SevenNet-0 (machine-learned potential) gives K3NaCr2O8 in P-3m1, #164 a volume of 16.8 Å³ per atom. When K3NaCr2O8 (P-3m1) is measured, the volume is 15.96 Å³/atom (diffraction).
HSE06@PBE gives AgInSeS in I212121, #24 (+2% biaxial strain in the (010) plane) a calculated smallest direct gap of 1.033 eV.
revPBE predicts that Cd4TeSeS2 in Cm has a bulk modulus of 41 GPa.
EAM (force field) predicts that cubic Laves phase TaCo2 (+3.6% uniaxial strain along [001]) has an energy relative to the unstrained cell of 7.903 meV/atom and a uniaxial stress, positive in tension of 5.433 GPa.
HSE06+D3(BJ) gives M-type lutetium tantalate in C2/c, #15 a calculated smallest direct gap of 5.847 eV.
HSE06@PBE predicts that ordered SnS1.25Se0.75 in R3m, #160 (-0.75% uniaxial strain along [1-100]) has a calculated band gap of 1.30 eV. In experiments on unstrained SnS1.25Se0.75 (alloy, P-3m1), the optical gap is 1.71 eV (300 K, piezoreflectance).
MACE-MPA-0 (machine-learned potential) gives NbIrCo2 in P4/mmm a lowest optical phonon at the zone centre (negative if imaginary) of 120.0 cm⁻¹.
PET-OMat-S (machine-learned potential) gives cubic tungsten trioxide (+3% biaxial strain in the (001) plane, other dimensions held) a lowest optical phonon at the zone centre (negative if imaginary) of -230.8 cm⁻¹.
WC predicts that bcc sodium (at 6 GPa) has a calculated band gap of 0.00 eV. Measurements on Na (bcc, Im-3m) at ambient pressure find a band gap of 0 eV (a metal, no gap).
rSCAN predicts that SbBN2 in R3m, #160 has a density of states within about 0.2 eV of the Fermi level of 0.226 states/eV per atom and a mean Fermi velocity of 5.019 10⁵ m/s.
MACE-MPA-0 (machine-learned potential) predicts that TiMoNi2Si4 in P2/m, #10 has a lowest optical phonon at the zone centre (negative if imaginary) of 97.62 cm⁻¹.
GFN1-xTB (tight binding) predicts that Ag7Cd in Cmmm, #65 (-1% biaxial strain in the (010) plane) has a volume of 18.7 Å³ per atom.